formula & space group & system & observed & functional & remark & highest-frequency Γ mode without LO–TO splitting [1/cm] \\
\hline
ordered InP$_{0.2}$As$_{0.8}$ & Imm2 & - & - & r²SCAN & without LO-TO splitting & 312 \\
InGa$_{2}$AlSb$_{4}$ & I$\bar{4}$2m & - & - & HSE06 & without LO-TO splitting & 324 \\
CdInAsS & R3m & with the lattice vectors of CdInPS & - & PET-OMAD-S (machine-learned potential) & without LO-TO splitting & 293 \\
L21 MnRh$_{2}$Ge & - & - & - & r²SCAN & without LO-TO splitting & 248 \\
Pt$_{2}$CuGa & I4/mmm & - & - & GGA-PBEsol & without LO-TO splitting & 216 \\
CsTiO$_{6}$Cl & P312 & -1.2% isotropic strain within the (0001) plane & - & r²SCAN & without LO-TO splitting & 784 \\
BaSrMg4 & F-43m & - & - & r²SCAN & without LO-TO splitting & 223 \\
MoB$_{3}$ & R$\bar{3}$m & +2.4% isotropic strain within the (0001) plane & - & GGA-PBEsol & without LO-TO splitting & 877 \\
Ba$_{3}$NF$_{3}$ & Pm$\bar{3}$m & - & - & PET-MAD-S 1.6 (machine-learned potential) & without LO-TO splitting & 189 \\
Fe$_{8}$Co$_{2}$SnSi & I4/mmm & - & - & r²SCAN & without LO-TO splitting & 309 \\
HfNbSn & I4/mmm & - & - & r²SCAN & without LO-TO splitting & 244 \\
Pb2Cd2S3Te & Cm & +0.8% uniaxial strain along [010] & - & r²SCAN & doubtful: this method may have relaxed the cell to another structure than the given one; without LO-TO splitting & 231 \\
CsK$_{2}$TlCl$_{4}$ & P2/m & +1.6% isotropic strain within the (001) plane & - & r²SCAN & without LO-TO splitting & 153 \\
BaSrGe4Sb4 & P2/m & - & - & vdW-DF3-opt1 & doubtful: differences from other cells or methods may come from unequal k-meshes, smearings or other settings; without LO-TO splitting & 175 \\
YRhAu$_{2}$ & I4/mmm & - & - & GGA-PBEsol & without LO-TO splitting & 191 \\
KCoO$_{2}$ & P4/nmm & biaxially strained by +2% in the (001) plane, cell otherwise fixed & - & r²SCAN & not the ground state; without LO-TO splitting & 773 \\
C11b Ti$_{2}$Pd & - & biaxially strained by -4.5% in the (100) plane, cell otherwise fixed & - & HSE06 & without LO-TO splitting & 373 \\
Al5As2Bi3 & R3m & on the lattice of Al5As2Sb3 & - & GGA-PBEsol & without LO-TO splitting & 366 \\
BaSrCd$_{2}$O$_{2}$S$_{2}$ & P3m1 & - & - & GGA-PBEsol & without LO-TO splitting & 521 \\
V$_{6}$CN$_{2}$ & P312 & - & - & HSE06 & without LO-TO splitting & 738 \\
CaInO$_{2}$I & C2/m & - & - & r2SCAN+D3(BJ)-ATM & without LO-TO splitting & 561 \\
Cs$_{2}$CaCdBi$_{2}$ & P$\bar{4}$m2 & - & - & r²SCAN & without LO-TO splitting & 180 \\
SbNS$_{2}$Cl$_{6}$ & Immm & under an applied pressure of 1 GPa & - & rVV10 & without LO-TO splitting & 1468 \\
Mn$_{2}$VO$_{4}$ & C2/m & - & - & MACE-MPA-0 (machine-learned potential) & not the ground state; without LO-TO splitting & 652 \\
WPdPt & Cmcm & biaxially strained by +3.6% in the (100) plane, cell otherwise fixed & - & GGA-PBEsol & without LO-TO splitting & 193 \\
TiNbC2 & R3m & on the lattice of TiCrC2 & - & r²SCAN & without LO-TO splitting & 874 \\
LuZrSbO$_{6}$ & P312 & - & - & SevenNet-0 (machine-learned potential) & without LO-TO splitting & 623 \\
Ga$_{2}$Al$_{2}$PAs$_{3}$ & Cm & - & - & GGA-PBEsol & without LO-TO splitting & 406 \\
Zn$_{3}$Sc$_{2}$Os & P4/mmm & with the lattice vectors of Mg$_{3}$Sc$_{2}$Os & - & SevenNet-0 (machine-learned potential) & without LO-TO splitting & 191 \\
CrAl$_{4}$ & Im$\bar{3}$m & - & - & HISS & without LO-TO splitting & 432 \\
Cd$_{3}$BeSeTe$_{3}$ & Pmm2 & - & - & r²SCAN & without LO-TO splitting & 433 \\
chalcopyrite AgInTe$_{2}$ & - & -1.6% isotropic strain within the (100) plane & unstrained AgInTe2 (I-42d): highest zone-centre phonon = 168 cm⁻¹ (far-infrared reflectivity) & r²SCAN & without LO-TO splitting & 167 \\